r2SCAN+SOC predicts that CaPd2Au4 (I4/mmm) has a density of states N(E) averaged over approximately E_F ± 0.4 eV of 0.355 states/eV per atom.

r2SCAN+SOC gives the (100) surface of TiTaSi (P4/nmm) (10.7 Å film) a density of states N(E) averaged over approximately E_F ± 0.2 eV of 0.752 states/eV per atom.

HSE predicts that the (001) facet of ScGe2 (scandium germanide) (Cmcm) (9.4 Å slab) (remark: doubtful: it includes the strain energy of another functional's geometry) has an E_surf of 1.21 J m⁻².

r2SCAN+D4 gives anti-K2NiF4-type K4OBr2 a volume of 30.8 Å³ per atom. Measurements on it find a volume of 31.25 Å³/atom (diffraction).

r²SCAN gives Ge substituting for In (site 1 of 2) in Y3Sc3In2N8 (Pm) (1 in 4) a cell parameter a of 6.648 angstrom, a unit-cell parameter b of 3.320 angstrom, a unit-cell parameter c of 9.974 angstrom, an average nearest-neighbor distance at the 6-coordinate dopant site of 2.437 angstrom and a relative change in volume per atom of 0.289 %.

HSE gives alpha-MnO2(110) surface (20.6 Å slab) (remark: not the ground state) an E_vac − E_CBM of 6.88 eV. In experiments on MnO2 (β, P42/mnm), the electron affinity is 5.29 eV (pyrolytic, high vacuum after heat treatment).

DFT-LDA gives BaCaCdPAs (Cmc21) (remark: doubtful: it includes the strain energy of another functional's geometry) an E_f of -0.99 eV atom⁻¹.

optPBE-vdW gives FePtPd2Ni12 intermetallic (Pmm2) a density of states N(E) averaged over approximately E_F ± 0.4 eV of 1.456 states/eV per atom, a spin polarisation of the electronic states near the Fermi level of -60.13 % and a maximum local spin moment of 2.845 μB.

MACE-MPA-0 (machine-learned potential) predicts that the (11-20) facet of RbNdO2 (rubidium neodymium oxide) (R-3m) (3.6 Å slab) has an E_surf of 0.63 J m⁻².

DFT-LDA gives V5B2C (I4/mcm) a density of states N(E) averaged over approximately E_F ± 0.4 eV of 0.507 states/eV per atom.

MACE-MPA-0 (machine-learned potential) predicts that ZrNbW2N4 (zirconium niobium tungsten nitride) (P-6m2) (remark: doubtful: it relaxed to a cell whose proportions differ from the given one's by over 8%; without LO-TO splitting) has a maximum zone-center phonon frequency (no LO-TO splitting) of 495 cm⁻¹.

MACE-MPA-0 (machine-learned potential) predicts that Mo2Pd10Cu3Ag intermetallic (Amm2) has a polycrystalline shear wave velocity of 2.496 km/s and a Debye temperature derived from elastic moduli of 338.3 K.

r2SCAN+rVV10 predicts that an Au dopant on a Pt site (site 1 of 3) in Sr2HfPt4Ge3 (strontium hafnium platinum germanide) (C222) (substitution level 1/12) (remark: doubtful: it includes the strain energy of another functional's geometry) has a substitutional energy of 0.79 eV.

HSE predicts that a Ti dopant on a W site in TaWMo3N5 (tantalum tungsten molybdenum nitride) (P3m1) (substitution level 1/4) (remark: doubtful: it includes the strain energy of another functional's geometry) has a substitutional energy of -4.38 eV.

GGA-PBEsol predicts that Fr2MoOCl5 (I4mm) has a lowest ω_opt(Γ) (< 0 if imaginary) of 20.73 cm⁻¹.

HSE gives a Cu dopant on a Cd site in CdAs2 (cadmium arsenide) (I4122) (substitution level 1/8) a calculated largest energy gap near the Fermi level of 0.868 eV and a calculated electronic gap between occupied and empty levels of 0.000 eV. As measured, undoped CdAs2 (I4122) has a band gap of 1.0 eV (approximate value, crystalline).